LiGa (Fd-3m): calculated and measured properties

Lattice constant a
- calculated, r²SCAN: 6.167 Å
- calculated, GGA-PBE: 6.254 Å
- calculated, GGA-PBEsol: 6.151 Å
- lab: 6.2 Å (NaTl type)

Formation energy
- calculated, SevenNet-l3i5 (machine-learned potential): -0.319 eV/atom
- calculated, LDA: -0.386 eV/atom
- calculated, r²SCAN: -0.365 eV/atom
- calculated, r2SCAN+rVV10: -0.362 eV/atom
- calculated, PET-OMAD-S (machine-learned potential): -0.343 eV/atom
- calculated, SevenNet-0 (machine-learned potential): -0.315 eV/atom
- calculated, GGA-PBEsol: -0.342 eV/atom
- calculated, PET-OMat-S (machine-learned potential): -0.326 eV/atom
- calculated, GGA-PBE: -0.327 eV/atom
- calculated, MACE-MPA-0 (machine-learned potential): -0.331 eV/atom
- calculated, PBEsol+D3(BJ): -0.388 eV/atom
- calculated, the RPA on formation and cohesion (on PBEsol's orbitals): -0.35 eV/atom
- calculated, RPBE: -0.299 eV/atom
- lab: -69 kJ/mol, or -0.36 eV per atom (formation enthalpy, by direct reaction calorimetry)

Volume
- calculated, GGA-PBEsol: 14.55 Å³/atom
- calculated, LDA: 14.01 Å³/atom
- calculated, PBEsol+D3(BJ): 14.05 Å³/atom
- calculated, WC: 14.88 Å³/atom
- calculated, GGA-PBE: 15.33 Å³/atom
- calculated, AM05: 14.81 Å³/atom
- calculated, PW91: 15.37 Å³/atom
- calculated, RPBE: 16.15 Å³/atom
- calculated, PET-OMat-S (machine-learned potential): 15.1 Å³/atom
- calculated, PET-MAD-S 1.6 (machine-learned potential): 14.75 Å³/atom
- calculated, r²SCAN: 14.69 Å³/atom
- calculated, optB86b-vdW: 14.97 Å³/atom
- calculated, PET-OMAD-S (machine-learned potential): 14.57 Å³/atom
- calculated, MACE-MPA-0 (machine-learned potential): 15.18 Å³/atom
- lab: 14.54 Å³/atom (diffraction)